Simulation summary

| Formula | Space group | Theory | Theoretical band-gap energy [eV] | lab value |
|---|---|---|---|---|
| Sc2SnO5 | #36 | HSE06 | 5.16 | - |
| W2Si | I4/mcm | optB86b-vdW | 0.00 | - |
| gurimite (Ba3V2O8) | - | DD-r2SCANH with spin-orbit coupling | 6.65 | band gap 3.8 eV (powder, diffuse reflectance) |
| VO2(M) | - | HSE06 | 1.24 | band gap 0.6 eV |